Computed values

beta1-potassium hexafluorouranate(IV) by r²SCAN → E_form -3.7 eV atom⁻¹
cubic lutetium dodecaboride (LuB12) [Fm-3m] by r²SCAN → E_form -0.3 eV atom⁻¹
triclinic BaGa2GeTe6 [P1] by r2SCAN+rVV10 → E_form -0.6 eV atom⁻¹
SiPH4I3 [P1] by r2SCAN+D4 → E_form -0.1 eV atom⁻¹
spinel cadmium thiochromite by GGA-PBE → E_form -0.7 eV atom⁻¹
CsBa2Fe2F11 [I4/mmm] by r2SCAN+U → E_form -3.3 eV atom⁻¹
rhombohedral lutetium carbodiimide (Lu2(CN2)3) [R32] by r2SCAN+D3 → E_form -0.9 eV atom⁻¹
monoclinic LiFeCl4 [P21/c] by r2SCAN+U+rVV10 → E_form -1.4 eV atom⁻¹
tetragonal Zr2Co2PbTe [I-42d] by r²SCAN → E_form -0.5 eV atom⁻¹
monoclinic Li3V2O5 [C2/c] by r2SCAN+U → E_form -2.4 eV atom⁻¹
tetragonal elemental tin (Sn) [I41/a] by r²SCAN → E_form 0.1 eV atom⁻¹ [experiment: Sn (gray, Fd-3m): formation enthalpy = -2.1 kJ/mol (298 K, relative to white Sn)]
rhombohedral Eu2YTaO6 [R-3] by r²SCAN → E_form -3.4 eV atom⁻¹
Mg2FeH6 [Fm-3m] by r²SCAN → E_form -0.3 eV atom⁻¹ [experiment: formation enthalpy = -232 kJ/mol (from the van 't Hoff equation)]
Cs4Zn7Te5O24 [P312] by r2SCAN+rVV10 → E_form -1.5 eV atom⁻¹
cubic RhPtAl2 [Fm-3m] by r²SCAN → E_form -1.1 eV atom⁻¹
hexagonal LuTiO3 [P63/mmc] by r²SCAN → E_form -3.5 eV atom⁻¹
rhombohedral VMoB4 [R3m] by GGA-PBE → E_form -0.6 eV atom⁻¹
YCuTe2 [P3m1] by r2SCAN+rVV10 → E_form -1.0 eV atom⁻¹
stannite Cu2ZnSiTe4 by r2SCAN+rVV10 → E_form -0.2 eV atom⁻¹
Tm2Pt2Sn [P4/mbm] by GGA-PBE → E_form -1.1 eV atom⁻¹
orthorhombic Lu2HgF8 [Cmcm] by HSE → E_form -3.4 eV atom⁻¹
KLi2Rh [Fm-3m] by r2SCANh → E_form 0.4 eV atom⁻¹
HfZrN2 [R-3m] by r²SCAN → E_form -1.9 eV atom⁻¹
cubic Ba2AuBi [Fm-3m] by r²SCAN → E_form -1.0 eV atom⁻¹
orthorhombic Ra2NdFeO5 [Ima2] by r2SCAN+U → E_form -2.8 eV atom⁻¹
tetragonal Ru(CN)2 [P42/mnm] by r²SCAN → E_form 0.4 eV atom⁻¹
triclinic NaVWO6 [P-1] by r²SCAN → E_form -2.4 eV atom⁻¹
trigonal Cs4Fe4O7F2 [P-3] by GGA-PBE → E_form -1.7 eV atom⁻¹
NbVP [Pnma] by r²SCAN → E_form -1.0 eV atom⁻¹
monoclinic NaCrTi2O6 [Cm] by r2SCAN+U → E_form -2.8 eV atom⁻¹
Cu5FeS4 [P-42m] by r²SCAN → E_form -0.3 eV atom⁻¹ [experiment: Cu5FeS4 (bornite, Pbca): formation enthalpy = -354.9 kJ/mol (298.15 K)]
Ru2MnGe [P4/mmm] by r²SCAN → E_form -0.3 eV atom⁻¹